compound & symmetry & system & functional & result & expt. \\
\hline
Fe3Pt4Ni5 & Amm2 & +3% biaxial strain in the (010) plane & GGA-PBEsol & unit cell dimension a 3.777 angstrom; unit cell dimension b 15.24 angstrom; c 5.355 angstrom; calculated density 13.37 g cm⁻³; average nearest-neighbor distance 2.517 angstrom; smallest first-neighbour distance of nickel 2.475 angstrom & - \\
Ag$_5$In$_3$O$_4$ & C2/m & - & GGA-PBE & unit cell dimension a 11.71 angstrom; unit cell dimension b 7.576 angstrom; c 6.421 angstrom; calculated density 6.439 g cm⁻³; average nearest-neighbor distance 2.139 angstrom; β (conventional cell) 120.9 ° & - \\
TiWGe & P-62m & -0.5% biaxial strain in the (11-20) plane & r²SCAN & unit cell dimension a 7.011 angstrom; c 3.290 angstrom; calculated density 10.77 g cm⁻³; average nearest-neighbor distance 2.589 angstrom; smallest first-neighbour distance of tungsten 2.491 angstrom; maximum first-shell bond length around tungsten 2.614 angstrom & - \\
PZT 50/50 & Pmm2 & biaxially strained by -1% in the (001) plane & GGA-PBEsol & unit cell dimension a 3.967 angstrom; unit cell dimension b 7.853 angstrom; c 4.353 angstrom; calculated density 7.952 g cm⁻³; average nearest-neighbor distance 2.027 angstrom; smallest first-neighbour distance of lead 2.470 angstrom & - \\
rock-salt lithium chloride & - & under 3 GPa & r²SCAN & unit cell dimension a 4.973 angstrom; calculated density 2.289 g cm⁻³; average nearest-neighbor distance 2.487 angstrom; smallest first-neighbour distance of lithium 2.487 angstrom; maximum first-shell bond length around lithium 2.487 angstrom; relative change in volume ΔV/V$_0$ -6.793 % & LiCl (Fm-3m) at ambient pressure: density = 2.068 g/cm³ (single crystal, 295 K); LiCl (cubic, Fm-3m) at ambient pressure: a = 5.14 Å (298 K, asymmetric X-ray film method) \\
Tl$_3$CoGd$_5$ & P6$_3$/mcm & - & PBE+U & unit cell dimension a 9.450 angstrom; c 6.480 angstrom & - \\
SnO & Cmc21 & - & PBE+D3(BJ) & unit cell dimension a 4.585 angstrom; unit cell dimension b 5.146 angstrom; c 11.87 angstrom; calculated density 6.388 g cm⁻³; average nearest-neighbor distance 2.168 angstrom; smallest first-neighbour distance of tin 2.167 angstrom & a = 5, b = 5.72, c = 11.12 Å (diffraction, on the paper's own axes); SnO (tetragonal, P4/nmm): density = 6.446 g/cm³ (273 K) \\
VTa$_3$O$_{10}$ & Pm & - & r²SCAN & unit cell dimension a 3.893 angstrom; unit cell dimension b 3.790 angstrom; c 12.73 angstrom; calculated density 6.665 g cm⁻³; average nearest-neighbor distance 1.849 angstrom; β (conventional cell) 90.11 ° & - \\
PtRuMn$_2$ & P4/mmm & under 2 GPa & GGA-PBEsol & unit cell dimension a 3.030 angstrom; c 5.883 angstrom; calculated density 12.48 g cm⁻³; average nearest-neighbor distance 2.584 angstrom; ⟨d⟩ from the Mn site to its 14 NNs 2.771 angstrom & - \\
ZrTiN2O & Cm & -1.6% uniaxial strain along [100] & GGA-PBEsol & unit cell dimension a 12.91 angstrom; unit cell dimension b 3.199 angstrom; c 8.023 angstrom; calculated density 5.633 g cm⁻³; average nearest-neighbor distance 2.027 angstrom; smallest first-neighbour distance of zirconium 2.098 angstrom & - \\
Ni$_4$GeSi$_3$ & Pm & - & GGA-PBEsol & unit cell dimension a 5.137 angstrom; unit cell dimension b 3.394 angstrom; c 5.570 angstrom; calculated density 6.696 g cm⁻³; average nearest-neighbor distance 2.278 angstrom; β (conventional cell) 90.06 ° & - \\
Zn$_2$PH & P$\bar{6}$m2 & under 6 GPa & r²SCAN & unit cell dimension a 3.887 angstrom; c 4.560 angstrom; calculated density 4.529 g cm⁻³; average nearest-neighbor distance 2.244 angstrom & - \\